1. beta-Si3N4 (P63/m), -3% uniaxial strain along [1-100], other dimensions held: PBE0@PBE calculated minimum vertical band gap 6.634 eV [experiment: unstrained Si3N4 (c (cubic), Fd-3m): band gap = 4.8 eV]
2. Zr2CN (P4/mmm), +2.25% uniaxial strain along [100]: DFT-LDA (remark: without LO-TO splitting) highest-frequency Γ mode without LO–TO splitting 539 cm^-1
3. SrPbTi2O6 (No. 121): MACE-MPA-0 (machine-learned potential) frequency of the lowest Γ-point optical mode (negative values denote imaginary frequencies) -154.4 cm^-1
4. lanthanum tritelluride, 2D sheet, on the lattice of ThTe3: r2SCAN meta-GGA mean nearest-neighbour distance 2.972 Å, z_max − z_min of the atomic positions 7.475 Å, average La-site bond length (8 nearest neighbors) 3.313 Å
5. ordered Ga1.5Al0.5O3 (No. 8), at 7.5 GPa: DFT (PBE) calculated E_gap 2.8 eV [experiment: Ga1.5Al0.5O3 (alloy, monoclinic beta, C2/m): band gap = 5.15 eV (film, XPS energy loss onset)]
6. ordered AlAs0.5Sb0.5 (No. 8), +1.6% biaxial strain in the (100) plane: HSE06@PBE calculated E_gap 1.2 eV
7. ZrNb2CN2 (No. 156): DFT (PBEsol) ΔH_f -1.2 eV per atom
8. FePt2Ni5 (P4/mmm), +1.5% biaxial strain in the (001) plane, other dimensions held: EAM (force field) E_strain 6.528 meV per atom, average in-plane stress (tensile positive) 5.832 GPa
9. WReO6 (Pmma), +1% uniaxial strain along [100]: PET-OMAD-S (machine-learned potential) cell volume per atom 14 Å3/atom
10. Ti (P6/mmm): PET-OMat-S (machine-learned potential) Debye temperature (elastic) 472.4 K [experiment: Ti (phase not stated): Debye temperature = 420 K (calorimetric, from low-temperature heat capacity)]
11. w-boron nitride (No. 186), -0.8% biaxial strain in the (11-20) plane: vdW-DF-cx cell volume per atom 6 Å3/atom [experiment: unstrained BN (F-43m): volume = 5.91 Å³/atom (diffraction)]
12. WVSi2 (No. 26), on the lattice of WTiSi2: DFT (PBE) density of states within about 0.2 eV of the Fermi energy 0.688 states/eV per atom, spin polarization near the Fermi level -7.70 %, largest on-site spin moment 0.577 μB